First-principles data

Q: What does HSE06 give for bismuth oxytelluride (Bi2O2Te) (I4/mmm) (+3% shear strain between [100] and [001])?
A: The computed minimum direct band gap is 1.723 eV, the E(ε) − E(0) is 1.532 meV/atom and the σ_shear is 0.806 GPa.

Q: What does EAM (force field) give for NiAg7 (I4/mmm)?
A: The C44 is 51.71 GPa, the Voigt-Reuss-Hill Poisson ratio ν_VRH is 0.358, the polycrystalline longitudinal elastic wave velocity v_l is 3.924 km/s, the polycrystalline shear wave velocity is 1.844 km/s and the Debye temperature Θ_D from the average sound velocity is 242.8 K.

Task: estimate the r²SCAN result for TlRbLi2Te2 (P4mm) (on the lattice of CsRbLi2Te2).
Answer: bulk modulus 10 GPa

Q: What does SevenNet-l3i5 (machine-learned potential) give for Ni3Cu5 (P4mm)?
A: The mean atomic volume is 11.3 Å3/atom.

When SrCl2 (Fm-3m) is measured, the volume is 28.30 Å³/atom (diffraction).
Task: estimate the r2SCAN+D3(BJ) result for fluorite-type strontium chloride.
Answer: mean atomic volume 28.0 Å3/atom

Task: estimate the r²SCAN result for NbMoTi2O8 (C222) (-3% biaxial strain in the (001) plane).
Answer: magnetization M 0.25 μB/atom

Task: estimate the r²SCAN result for Sr2Fe3O5 (Cmmm) (on the lattice of Sr2Cu3O5).
Answer: magnetization M 1.12 μB/atom

Q: What does HSE06 give for Sr3Au2Sn3Pb (P-1) (P1 order with 0% unlike pairs) (remark: doubtful: it includes the strain energy of another functional's geometry)?
A: The E_f is -0.61 eV/atom.

Task: estimate the LDA result for CH7Al3O (P-1) (on the lattice of CH7Ga3O).
Answer: average electron effective mass 1.28 m₀

Task: estimate the r²SCAN result for Co3Ir2Si5 (C2/m).
Answer: a-axis lattice constant 13.05 Å, lattice parameter b 3.612 Å, c 5.334 Å, ρ 9.779 g/cm3, mean distance to the closest neighbouring atom 2.315 Å and angle between the a and c axes of the conventional cell 108.6 deg

Q: What does TASK give for BaSr3O8 (Pmm2) (+3.38% shear strain between [001] and [100])?
A: The strong-absorption onset (α = 10 μm⁻¹) is 7.733 eV, the spectral reflectance at 589 nm is 5.284 %, the n(589 nm) is 1.597, the imaginary refractive index (589 nm) is 0.000, the n(193 nm) is 1.742 and the imaginary refractive index (193 nm) is 0.008.

Task: estimate the GGA-PBEsol result for SnZn3S2Se2 (Cmm2).
Answer: mean atomic volume 22.6 Å3/atom

Q: What does GFN1-xTB (tight binding) give for Ag7Cu (C2/m)?
A: The energy relative to the P4/mmm phase is 5.13 meV/atom.

Q: What does HSE06+D3 give for C8H8O2Se2 (P-1)?
A: The ρ is 2.150 g/cm3, the mean distance to the closest neighbouring atom is 1.219 Å, the a-axis lattice constant is 4.037 Å, the lattice parameter b is 5.716 Å, the c is 10.05 Å and the avg. NN distance at the Se site (2 neighbors) is 1.897 Å.

Q: What does optB88-vdW give for B6Sb (R-3m) (on the lattice of B6As)?
A: The computed minimum direct band gap is 3.010 eV.

Task: estimate the GGA-PBEsol result for Ga4BPAs4 (Imm2).
Answer: mean atomic volume 20.2 Å3/atom